First-principles data

| Compound | Symmetry | Case | Functional | Remark | Result | measured |
|---|---|---|---|---|---|---|
| Sc2TaNbO8 | P2 | neutral Nb interstitial, 24-atom cell | r2SCAN | - | calculated largest eigenvalue gap in the neighborhood of the Fermi level 2.208 eV; calculated electronic gap between occupied and empty levels 0.126 eV | - |
| Ga2NP | Cm, #8 | substitutional Si on the Ga site (site 1 of 6), site fraction 1/12 | r2SCAN | - | calculated largest eigenvalue gap in the neighborhood of the Fermi level 0.205 eV; calculated electronic gap between occupied and empty levels 0.000 eV | - |
| Cd5B3O9Cl | Cm, #8 | neutral O vacancy (site 2 of 5), 36-atom supercell | GW (G0W0@r2SCAN) | - | calculated largest eigenvalue gap in the neighborhood of the Fermi level 3.325 eV; calculated electronic gap between occupied and empty levels 3.325 eV | - |
| InSbO3 | - | Hg substituting for In in a sheet, 1 in 6 | HSE06 | doubtful: a hybrid seldom loses a moment, so this one has probably kept a false state from its start | calculated largest eigenvalue gap in the neighborhood of the Fermi level 3.933 eV; calculated electronic gap between occupied and empty levels 0.000 eV; net spin magnetic moment per cell 0.000 Bohr magnetons; highest spin moment of any atom 0.000 Bohr magnetons | - |
| Re3Cl8F | C2/m, #12 | pair arrangement: intermediate | r2SCAN+rVV10 | doubtful: the cell may not be fully relaxed | calculated largest eigenvalue gap in the neighborhood of the Fermi level 0.976 eV; calculated electronic gap between occupied and empty levels 0.826 eV | - |
| LuH2Br | - | neutral Lu vacancy in a sheet, 32-atom cell | PBEsol | - | calculated largest eigenvalue gap in the neighborhood of the Fermi level 1.335 eV; calculated electronic gap between occupied and empty levels 0.000 eV | - |
| rhombohedral Al4C3 | - | - | GW (G0W0@PBEsol) | - | calculated largest eigenvalue gap in the neighborhood of the Fermi level 1.975 eV; calculated electronic gap between occupied and empty levels 1.975 eV | band gap 2.3 eV (single crystal, optical absorption) |
| Ca6PtO8 | Fm-3m, #225 | - | HSE06 | - | calculated largest eigenvalue gap in the neighborhood of the Fermi level 3.571 eV; calculated electronic gap between occupied and empty levels 3.571 eV | - |